β-InSe [P6_3/mmc], under uniaxial strain of +2% in the [1-100] direction, other dimensions fixed by PET-OMat-S+D3(BJ) (machine-learned potential) (remark: without LO-TO splitting) => top optical phonon 217 cm⁻¹ [measured: unstrained InSe (P63/mmc): highest zone-centre phonon 227 cm⁻¹ (micro-Raman at room temperature)]
BaCa2Zn2 [Cmmm] by MACE-MPA-0 (machine-learned potential) (remark: doubtful: it relaxed to a cell whose proportions differ from the given one's by over 8%; without LO-TO splitting) => top optical phonon 152 cm⁻¹
Ga5Sc3N8 [P3m1] by PET-OMAD-S (machine-learned potential) => bulk modulus 160 GPa
MgCdZn3Te5 [R3m] by r²SCAN => mean electron mass 0.12 electron masses
HgZn3Se2Te2 [P3m1], +3% uniaxial strain along [11-20], other dimensions held by N12 (remark: without LO-TO splitting) => top optical phonon 212 cm⁻¹
Ge1 Mn2 Te4 [I-42m] by GGA-PBEsol => theoretical smallest direct gap 0.619 eV
Au1 Ni1 Zn4 [P4/mmm] by HSE => density of states within about 0.2 eV of the Fermi level 0.236 states/eV per atom
O8 Pd4 Sr1 [R-3m] by r²SCAN (remark: doubtful: two programs disagree under PBEsol) => lattice constant c 17.72 Å
Ba1 I1 Sb1 Sr1 [R3m] by r²SCAN+SOC => volume 43 Å³ per atom
Ti2 V2 W3 [R-3m] by SevenNet-0 (machine-learned potential) => elastic constant C44 39.45 GPa, Poisson's ratio (Hill average) 0.413, longitudinal speed of sound in a polycrystal 4.766 km/s, transverse speed of sound in a polycrystal 1.833 km/s, elastic Debye temperature 248.6 K
Ca1 Ga1 Sc1 Zn1 [F-43m] by TPSS => energy of formation -0.4 eV per atom
W8Al3B [P422] by HSE => energy of formation 0.1 eV per atom
La2AlSn [Amm2] by HSE => energy of formation -0.8 eV per atom
Pb1 S3 Se1 Zn2 [Cm] by GGA-PBEsol => bulk modulus 35 GPa
In1 P1 S3 Se1 [P1], +1.5% [001] uniaxial strain by PBEsol+D3(BJ) => theoretical band gap 2.0 eV
Cd1 Se1 Te1 Zn1 [P3m1], (0001) plane strained biaxially by -4.5% by Stillinger-Weber (force field) => lowest optical phonon at the zone centre (negative if imaginary) 40.41 cm⁻¹